DFT results

| compound | symmetry | system | theory | theoretical direct band gap [eV] | observed |
|---|---|---|---|---|---|
| AlFS₂Sr | P4/mmm | - | GW (G₀W₀@PBE) | 2.452 | - |
| ordered Hf₀.₅Zr₀.₅O₂ | Pc | at 16 GPa | HSE06@PBE | 6.336 | - |
| AsCl₆K₂Na | Fm3̄m | at 1 GPa | PBE | 3.222 | - |
| cubic O₃SrTi | Pm3̄m | +1% biaxial strain in the (001) plane | GW (G₀W₀@PBE) | 3.490 | unstrained O3SrTi (Pm-3m): smallest direct gap 3.85 eV (spectroscopic ellipsometry at room temperature) |
| AlBN₂ | P3m1 | at 16 GPa | PBEsol | 5.375 | - |
| BaOPbS | R3m | - | HSE06@PBE | 2.723 | - |
| Ge15Si | Pm | at 3 GPa | PBE0 | 1.453 | - |
| TiSiO4 | P-421m | - | GW (G₀W₀@PBEsol) | 3.421 | - |
| Al₂GaN₄Y | C2/m | on the lattice of YScAl2N4 | WC | 1.790 | - |
| GeS | - | two-dimensional crystal, on the lattice of GeSe | HSE06 | 2.422 | - |
| GaIn₃SSe₃ | P3m1 | - | r2SCAN+rVV10 | 0.901 | - |
| zinc-blende InP | F4̄3m | -3% uniaxial strain along [110], other dimensions held | HSE06 | 1.258 | unstrained InP (cubic (-43m), F-43m): band gap 1.35 eV |
| AsGa | F4̄3m | on the lattice of GaP | r2SCAN | 1.901 | unstrained AsGa (cubic, F-43m): band gap 1.42 eV (direct) |
| tetragonal AgGaS₂ | - | - | HSE06@PBE | 2.202 | band gap 2.73 eV |
| Pb2Zn2TeSe3 | Fmm2 | - | PBEsol | 0.675 | - |
| HNaO₅Zr₂ | Cm | on the lattice of NaHTi2O5 | r2SCAN | 2.733 | - |